First-principles data

Within r2SCAN, Mn<sub>7</sub>Ag<sub>8</sub>PoF<sub>48</sub> (P1) is found to have a volume per atom of 13.1 Å³/atom.
ZnBeScAlO5 (Pbam) was studied in r2SCAN, where its volume per atom equals 9.8 Å³/atom.
Within r2SCAN, Zn<sub>2</sub>NiCa (Cmcm) is found to have a volume per atom of 17.9 Å³/atom.
AcS (Fm-3m) (no spin) was studied in r2SCAN, where its volume per atom equals 28.4 Å³/atom.
CuLiP<sub>2</sub>N<sub>4</sub> (I-4) was studied in r2SCAN, where its volume per atom equals 9.4 Å³/atom.
MgCu<sub>2</sub>GeSe<sub>4</sub> (I-4) was studied in r2SCAN, where its volume per atom equals 22.6 Å³/atom.
Within r2SCAN, Pt<sub>2</sub>RbGe<sub>2</sub> (Fmmm) is found to have a volume per atom of 24.8 Å³/atom.
Within HSE06+D3, Al2SbAs (I-42d) is found to have a volume per atom of 24.9 Å³/atom.
NiAs-type PtSn (P63/mmc) was studied in PBEsol, where its volume per atom equals 20.0 Å³/atom. Experimentally, it has a volume of 19.81 Å³/atom (diffraction).
Within r2SCAN, InCa (I4/mmm) is found to have a volume per atom of 28.1 Å³/atom.
calcium thorium phosphate (CaTh(PO<sub>4</sub>)<sub>2</sub>) (I-4m2) was studied in r2SCAN, where its volume per atom equals 12.8 Å³/atom.
AlCoLa<sub>2</sub>O<sub>6</sub> (P2<sub>1</sub>/c) (no spin) was studied in r2SCAN, where its volume per atom equals 10.9 Å³/atom.
Al<sub>5</sub>Zr<sub>2</sub>Ge (Cmmm) was studied in r2SCAN, where its volume per atom equals 17.3 Å³/atom.
Within r2SCAN, Ti2Mo2C3As2 (P-3m1) is found to have a volume per atom of 12.4 Å³/atom.
V2PtC (P63/mmc) (no spin) was studied in r2SCAN, where its volume per atom equals 11.7 Å³/atom.
Pd<sub>13</sub>Ir<sub>3</sub>Sb<sub>16</sub> (P-3m1) was studied in r2SCAN, where its volume per atom equals 20.4 Å³/atom.